Computed values

ordered In0.6Al0.4Sb in Imm2; HSE06; computed min. direct gap: 1.010 eV
Cd3CaO4 in Pmmm; HSEsol; computed min. direct gap: 1.656 eV
NaBiS2 in R-3m, on the lattice of NaBiSe2; BEEF-vdW; computed min. direct gap: 1.621 eV; vs measured: NaBiS2 (alloy, Fm-3m): band gap 1.4 eV (nanostructure, optical absorption)
InAl2N3 in I-4m2, +3% uniaxial strain along [110], other dimensions held; HLE17; computed min. direct gap: 1.978 eV
SrZn2PbTeSe3 in Pm; GW (G0W0 from HSE06); computed min. direct gap: 2.601 eV
Sb3InSe2S2Te2 in Cm; M05-2X; computed min. direct gap: 2.543 eV
In2Al2PAsSb2 in Cm, uniaxially strained by -1% along [100]; HISS; computed min. direct gap: 0.822 eV; total energy per atom referenced to zero strain: 0.956 meV/atom; uniaxial stress (+ tensile, − compressive): -1.111 GPa
InTlCs2Br4 in P2/m; mTASK; computed min. direct gap: 5.184 eV
Sr2AlO3H in I4mm; DD-r²SCANH; computed min. direct gap: 7.299 eV
Tl3SbSe3 in R3m; PBEsol; computed min. direct gap: 0.830 eV
GaInZnSe2STe in P1; TASK; computed min. direct gap: 2.363 eV
SrKSb in P6_3/mmc; SCAN; computed min. direct gap: 0.939 eV
AlBAs2 in P-4m2, -0.75% biaxial strain in the (001) plane; r²SCAN+D3(BJ); computed min. direct gap: 0.829 eV
BeRb2Cs2AsP in R3m, +2.25% isotropic strain within the (0001) plane; mTASK; computed min. direct gap: 3.828 eV
ScAsO3 in R3m, keeping the YAsO3 lattice; HSE06; computed min. direct gap: 5.100 eV
CdAs2 (cadmium diarsenide) in I4_122; B1WC; computed min. direct gap: 1.549 eV
Ga2Al2SrBaO8 in P-3, +0.5% isotropic strain within the (0001) plane; TASK; computed min. direct gap: 5.855 eV
Zn3Cd3S2Te4 in Cm; GW (G0W0 from r²SCAN); computed min. direct gap: 1.195 eV
MgCa2Se3 in Immm; LAK; computed min. direct gap: 3.507 eV
In6WO12 in R-3; EV93; computed min. direct gap: 2.646 eV
InTlThF6 in P-6, (0001) plane strained biaxially by +3%, remaining dimensions unchanged; DD-PBE0; computed min. direct gap: 4.572 eV
Ga2O3 (gallium oxide) in R3m; SCAN+rVV10; computed min. direct gap: 2.577 eV; vs measured: Ga2O3 (β, C2/m): smallest direct gap 4.9 eV (ARPES)
ceria (CeO2) in Fm-3m, uniaxially strained by -0.75% along [001]; HSE06; computed min. direct gap: 3.657 eV; vs measured: unstrained CeO2 (cubic fluorite, Fm-3m): smallest direct gap 3.27 eV (powder, UV-vis absorption)
Rb2Mg2PBi in P4mm, keeping the K2Mg2PBi lattice; HSE06; computed min. direct gap: 1.589 eV